copper mercury indium selenide (CuHg2InSe4) in Cm, (20-1) slab by DFT-r2SCAN => surface formation energy 0.20 J m-2
Sr-Pd-In compound Sr3Pd4In4 in I-43m by RPBE (remark: −0.44 eV on another face) => ΔE_H (RPBE) -0.19 eV
1T-titanium ditelluride in P-3m1 by vdW-DF3-opt2 => average volume per atom 26.3 Å^3/atom [measured: volume 26.76 Å³/atom (diffraction)]
perovskite samarium scandate by the Hubbard-I limit (on PBEsol, with multiplets scaled to measurement) => valence state of the f-block ion (Hubbard-I limit) 3, valence-band-to-f charge-transfer energy in the Hubbard-I approximation 4.3 eV
Mg4CdTe5 in I-4, gap: HSE06, wavelength: 589, thickness: 500 by r2SCAN with independent particles and HSE06's gap, at 589 nm => index of refraction at λ = 589 nm (if hν is below the direct bandgap) 2.50, birefringence at 589 nm (if below the direct band gap) 0.000
β-yttrium disilicate, Se_i center by r2SCAN, against HSE06's band edges => donor level below the CBM 3.78 eV, EA − EV 3.87 eV, distance of the deepest charge transition level from the closer band edge 2.82 eV
radium tungsten nitride (Ra3WN4) in Pbca by DFT-HSE06 => calculated band gap Eg 2.60 eV
Ni31Si12 in P321, (10-11) surface, no spin by DFT-PBEsol => surface formation energy 2.41 J m-2